PBEsol gives yavapaiite-type BaMoP2O8 (-1% [001] uniaxial strain) a largest spin moment on one atom of 1.662 μB, an energy relative to the unstrained cell of 0.457 meV/atom and a uniaxial stress, positive in tension of -0.819 GPa. In experiments on BaMoP2O8 (C2/m), the ordered moment is 1.42 μB (for Mo, with a calculated covalent form factor, at 1.5 K, by neutron diffraction, on a powder).
r2SCAN predicts that AgCuCoF6 (P42nm) has a largest spin moment on one atom of 2.940 μB.
PBE gives Fe2Ni3Ga3Ge2 (Cmcm) a largest spin moment on one atom of 1.230 μB.
vdW-DF2 predicts that Ni4TiSiO8 (F-43m) (+1.6% [001] uniaxial strain) has a largest spin moment on one atom of 1.555 μB.
PBEsol gives a sheet of VTe2 (on the lattice of MoTe2) a largest spin moment on one atom of 0.830 μB.
r2SCAN gives Sr2RuSnO6 (I4/m) a largest spin moment on one atom of 1.149 μB.
LDA predicts that Na2NiAlF7 (Imma) (+3.6% shear strain between [100] and [001]) has a largest spin moment on one atom of 1.679 μB. Experiment gives unstrained Na2NiAlF7 (phase not stated) an ordered moment of 1.1 μB (for Ni, 4.2 K, neutron diffraction).
r2SCAN predicts that Pb2MnTeO6 (I4/mmm) has a largest spin moment on one atom of 4.450 μB.
r2SCAN gives Ti3VO8 (P63mc) a largest spin moment on one atom of 0.910 μB.
MS2 gives MnS (R-3m) a largest spin moment on one atom of 4.287 μB. When MnS (α, Fm-3m) is measured, the ordered moment is 5 μB (for Mn, low temperature, neutron diffraction).
r2SCAN gives double perovskite Sr2CuTeO6 ((001)-plane biaxial strain: +2.4%) a largest spin moment on one atom of 0.688 μB, an energy relative to the unstrained cell of 8.819 meV/atom and a mean in-plane stress, positive in tension of 4.550 GPa. Experimentally, unstrained Sr2CuTeO6 (tetragonal double perovskite, I4/m) has an ordered moment of 0.69 μB (powder, for Cu, 1.5 K, neutron diffraction).
PBE gives Sr3FeWO7 (I4mm) (applied [001]–[110] shear of +1.8%) a largest spin moment on one atom of 3.308 μB, an energy relative to the unstrained cell of 0.714 meV/atom and a shear stress of 0.911 GPa.
r2SCAN predicts that CuCrV2O6 (C2) has a largest spin moment on one atom of 2.870 μB.
PBEsol predicts that LiCoF4 (P21/c) (ferromagnetic (001) planes stacked antiferromagnetically) has a largest spin moment on one atom of 3.003 μB. In experiments on LiCoF4 (P21/c), the ordered moment is 3.62 μB (for Co, 2 K, neutron powder diffraction).
PBEsol gives a nanosheet of VSe2 (biaxial strain ε_∥ = +1%) a largest spin moment on one atom of 0.927 μB, an energy relative to the unstrained cell of 1.885 meV/atom and a mean in-plane stress, positive in tension of 1.131 N/m.
HSE06 gives Mg4VN4 (P-43m) ((001)-plane biaxial strain: +2.4%) a largest spin moment on one atom of 1.045 μB.
r2SCAN gives H4FeO2Cl2 (C2/m) ((010)-plane biaxial strain: +1.5%) a largest spin moment on one atom of 3.640 μB.
PBE+U predicts that Ba4Cr3O10 (I4/mmm) has a largest spin moment on one atom of 2.600 μB.
PBE+U predicts that Ca3ScCrO6 (R-3c) has a largest spin moment on one atom of 2.850 μB.
PBE+U gives CrFeO3 (R-3) a largest spin moment on one atom of 4.260 μB.
HSE06 gives BaVSe3 (P63/mmc) (spin-polarized, FM) a largest spin moment on one atom of 1.856 μB.
PBE+U predicts that Li4Ti5Mn3O16 (Cm) has a largest spin moment on one atom of 4.540 μB.
HSE06 predicts that MnNi3F8 (P2/m) ((001)-plane biaxial strain: -2.4%) has a largest spin moment on one atom of 4.607 μB.
HSE06 gives VPtSSe3 (P3m1) a largest spin moment on one atom of 1.307 μB.